Benchmark for (NH4)4(H6TeO6)2(P4O12)·2H2O (P-1)

Volume: measured: 9.59 Å³/atom (diffraction) | calculated: r2SCAN+rVV10 9.4 Å³/atom